Computed values

PET-OMAD-S (machine-learned potential) gives SnZn5SeTe5 (space group Cm) a volume of 27.9 Å³/atom.

PET-OMat-S (machine-learned potential) predicts that Ta2Nb2VN5 (space group P-6m2) has a volume of 10.6 Å³/atom.

PET-OMat-S (machine-learned potential) predicts that Ba2MgAs2 (space group Cmc21) has a bulk modulus of 34 GPa.

r2SCAN gives Mn2RhAuSb2 (space group P-4m2) a density of states within about 0.2 eV of the Fermi level of 0.351 states/eV per atom, a spin polarisation near the Fermi level of 41.15 % and a largest spin moment on one atom of 4.145 μB.

rev-vdW-DF2 gives ZrS2 (space group R-3m) a formation energy of -1.71 eV/atom. When ZrS2 (hexagonal, P-3m1) is measured, the formation enthalpy is -577.4 kJ/mol (298 K).

SCAN predicts that scheelite-type CaMoO4 (space group I41/a) (-1% biaxial strain in the (001) plane) has a calculated smallest direct gap of 3.723 eV. When unstrained CaMoO4 (I41/a) is measured, the band gap is 4.76 eV (single crystal, optical absorption edge).

HSE06 predicts that ScHf2As (space group Cmcm) has a formation energy of -0.73 eV/atom.

rVV10 predicts that GeClF3 (space group Cmc21) (at 4 GPa) (remark: without LO-TO splitting) has a highest zone-center phonon frequency of 707 cm-1.

r2SCAN-L gives Fe2Ga2O5 (space group P-3m1) (collinear AFM, moments changing sign from one (11-20) plane to the next) a density of states within about 0.4 eV of the Fermi level of 0.339 states/eV per atom and a largest spin moment on one atom of 3.621 μB.

PET-OMat-S (machine-learned potential) predicts that Sr3Mg4La (space group P4/mmm) has a bulk modulus of 22 GPa.

PBEsol predicts that Ag3Cu5 (space group P2/m) (under biaxial strain of -1.5% in the (001) plane) (remark: doubtful: the k-mesh, or the interpolation on it, may be too coarse) has a density of states within about 0.2 eV of the Fermi level of 0.288 states/eV per atom.

MACE-MPA-0+D3(BJ) (machine-learned potential) predicts that C11H12FIN4O3 (space group P1) (under an applied pressure of 2 GPa) (remark: without LO-TO splitting) has a highest zone-center phonon frequency of 3612 cm-1.

r2SCAN+D3(BJ) gives Al2Te2S3 (space group C2/m) a volume of 25.7 Å³/atom.

PBEsol gives RbYS2 (space group R-3m) a lowest optical phonon at the zone centre (negative if imaginary) of 78.07 cm⁻¹, a mean electronic relative permittivity of 5.021, a long-wavelength refractive index (mean over directions) of 2.241 and a birefringence (extraordinary less ordinary index) of -0.247.

MACE-MPA-0 (machine-learned potential) gives LiVPt2 (space group P4/mmm) (remark: without LO-TO splitting) a highest zone-center phonon frequency of 435 cm-1.

PBEsol gives Sc5Co4Ge (space group P4/mmm) a density of 5.779 g/cm³, a mean distance to the nearest neighbour of 2.680 Å, a lattice constant a of 3.115 Å, a lattice constant c of 15.79 Å and a mean distance from the Ge site to its 12 nearest neighbours of 2.930 Å.

PET-OMat-S (machine-learned potential) gives Cd2Hg4S5Se (space group P3m1) a lowest optical phonon at the zone centre (negative if imaginary) of 18.61 cm⁻¹.

EAM (force field) gives D019 MoCo3 (space group P63/mmc) (+0.5% biaxial strain in the (0001) plane) an energy relative to the unstrained cell of 0.571 meV/atom and a mean in-plane stress, positive in tension of 1.501 GPa.

PET-OMat-S (machine-learned potential) gives SrBiFeTiO6 (space group R3) (remark: not the ground state; without LO-TO splitting) a highest zone-center phonon frequency of 728 cm-1.

optB88-vdW gives TiMoAlC (space group P-3m1) (remark: doubtful: it includes the strain energy of another functional's geometry) a formation energy of -0.52 eV/atom.

GW (G0W0 from r2SCAN) gives AsS (space group P-3m1) (remark: doubtful) a calculated smallest direct gap of 0.420 eV.

PET-MAD-S 1.6 (machine-learned potential) gives Sr5Ga5Sn (space group P-6m2) a bulk modulus of 37 GPa.

r2SCAN gives Ga2Al3BAs6 (space group Cm) (under biaxial strain of +1.2% in the (010) plane) a longest distance from As to its first shell of neighbours of 2.570 Å and a strain normal to the (010) plane of -0.615 %.

rev-vdW-DF2 gives Sb4As2TeS3 (space group Cm) a calculated band gap of 0.00 eV.

SOGGA gives AgCu2Ga5 (space group Cm) (remark: doubtful: it includes the strain energy of another functional's geometry) a formation energy of -0.04 eV/atom.

r2SCAN+D3(BJ) predicts that Ga7AlSe5S3 (space group P3m1) (under an applied pressure of 1 GPa) has a volume of 22.7 Å³/atom.

M08-SO gives ZrTiS4 (space group P2/m) a calculated smallest direct gap of 3.713 eV.

HSE12s predicts that Pb5Sn2Se7 (space group Immm) (Immm configuration, 29% heteroatomic pairs) has a calculated band gap of 0.35 eV.

r2SCAN+rVV10 predicts that V2Mo2SeTe7 (space group P3m1) has a density of states within about 0.4 eV of the Fermi level of 0.230 states/eV per atom, a spin polarisation near the Fermi level of 2.93 % and a largest spin moment on one atom of 1.169 μB.

PET-OMat-S (machine-learned potential) predicts that TiCo6Ge6 (space group P6/mmm) has a formation energy of -0.29 eV/atom.

PBEsol+DMFT predicts that NbCo2 (space group P63/mmc) (under biaxial strain of -0.8% in the (0001) plane) has a largest lasting moment of a d shell in the paramagnet of 0.277 μB, a largest instantaneous moment of a d shell of 1.750 μB and a mass enhancement of the quasiparticles of 1.403.

HSE06+D3 predicts that C2ZnN2Te2 (space group C2/m) (under an applied pressure of 0.5 GPa) (remark: doubtful: two programs disagree under rVV10) has a mean distance from the Te site to its first shell of neighbours of 2.063 Å.